With vdW-DF2, we obtain for the magnesium telluride MgTe [#194] (pressure: 4 GPa) a volume of 30.9 Å³ per atom. Experimentally, MgTe (P63mc) at ambient pressure has a volume of 33.00 Å³/atom (diffraction).
With DFT-PBEsol, we obtain for B-Ta2O5 ((001) plane strained biaxially by +0.5%) a volume of 12.0 Å³ per atom. Experiment gives unstrained Ta2O5 (Pmmm) a volume of 12.73 Å³/atom (diffraction).
With PET-OMat-S (machine-learned potential), we obtain for In3Al2GaN5P [#8] a volume of 14.8 Å³ per atom.
Calculations on TaZr4W5 [P4/mmm] with DFT-r2SCAN yield a volume of 18.3 Å³ per atom.
With DFT-r2SCAN, we obtain for SiSn [P3m1] (-0.75% biaxial strain in the (0001) plane) a volume of 26.9 Å³ per atom.
Calculations on the cobalt nickel tin silicide Co6NiSn2Si2 [#156] with SevenNet-l3i5 (machine-learned potential) yield a volume of 13.0 Å³ per atom.
With DFT-HSE06, we obtain for Ti2CSb [P63/mmc] a volume of 14.6 Å³ per atom.
With DFT-PBEsol, we obtain for ZrFeNi6 [P4/mmm] a volume of 11.6 Å³ per atom.
Calculations on CoFe [P-3m1] with EAM (force field) yield a volume of 11.4 Å³ per atom. In experiments on CoFe (Pm-3m), the volume is 11.66 Å³/atom (diffraction).
Calculations on the magnesium zinc cadmium oxide Mg4ZnCdO6 [#5] (-1% uniaxial deformation along [010]) with DFT-PBEsol yield a volume of 10.1 Å³ per atom.
Calculations on the barium bismuth sulfide Ba4Bi2S [#139] with DFT-PBEsol yield a volume of 43.1 Å³ per atom.
Calculations on the silver niobium oxide Ag3NbO4 [#121] with PET-OMat-S (machine-learned potential) yield a volume of 17.0 Å³ per atom.
With DFT-PBEsol, we obtain for Pb4SnSe3Te2 [#160] ((11-20) plane strained biaxially by -1.5%) a volume of 29.3 Å³ per atom.
Calculations on ZrSnPt2Se8 [P1] (-1% biaxial strain in the (001) plane) with r2SCAN+rVV10 yield a volume of 23.6 Å³ per atom.
Calculations on TiBi2Sb [Cmc21] with MACE-MPA-0 (machine-learned potential) yield a volume of 25.3 Å³ per atom.
Calculations on Lu5BiTe4 [Immm] with DFT-HSE06 yield a volume of 27.9 Å³ per atom.
Calculations on Zr2Sn2S7Se [#8] with DFT-PBEsol yield a volume of 23.4 Å³ per atom.
Calculations on the indium gallium antimonide InGaSb2 [#65] with DFT-r2SCAN (remark: doubtful: it relaxed to a cell whose proportions differ from the given one's by over 8%) yield a volume of 25.4 Å³ per atom.
With DFT-PBEsol, we obtain for the chromium vanadium molybdenum nitride CrVMoN3 [#156] (remark: doubtful) a volume of 8.9 Å³ per atom.
With DFT-PBEsol, we obtain for the magnesium cadmium mercury sulfide MgCdHg2S4 [#99] a volume of 19.7 Å³ per atom.
Calculations on CoNiAgCu intermetallic [#25] (+1% uniaxial deformation along [001]) with EAM (force field) yield a volume of 13.1 Å³ per atom.
With rVV10, we obtain for the vanadium platinum sulfide VPt2S6 [#148] (non-spin-polarized) a volume of 19.0 Å³ per atom.
With DFT-r2SCAN, we obtain for the cadmium zinc sulfide CdZn3S4 [#115] a volume of 20.9 Å³ per atom.
With PET-OMAD-S (machine-learned potential), we obtain for ZrIr2Pt intermetallic [#123] a volume of 15.4 Å³ per atom.
Calculations on Sc2InSbO6 [#146] with DFT-r2SCAN yield a volume of 12.8 Å³ per atom.
Calculations on the copper tin antimonide CuSnSb2 [#122] with PET-MAD-S 1.6 (machine-learned potential) yield a volume of 29.5 Å³ per atom.
Calculations on the ruthenium aluminum silicide Ru12AlSi3 [#123] with DFT-r2SCAN yield a volume of 13.4 Å³ per atom.
With GFN1-xTB (tight binding), we obtain for the zirconium selenide ZrSe3 [#63] ((010) plane strained biaxially by -1%) (remark: doubtful: it relaxed to a cell whose proportions differ from the given one's by over 8%) a volume of 21.4 Å³ per atom. In the lab, unstrained ZrSe3 (P21/m) shows a volume of 23.74 Å³/atom (diffraction).
With CHGNet 0.3.0 (machine-learned potential), we obtain for the chromium vanadium fluoride CrVF6 [#148] a volume of 13.1 Å³ per atom.
Calculations on In4P2BiSb [Pmm2] (-0.5% uniaxial strain along [100]) with PBEsol+D3(BJ) yield a volume of 29.9 Å³ per atom.
Calculations on CdGa4P4Se [Cm] with DFT-HSE06 yield a volume of 21.8 Å³ per atom.
Calculations on MoSi4C5 [#160] ((0001) plane strained biaxially by -0.5%) with DFT-r2SCAN yield a volume of 10.7 Å³ per atom.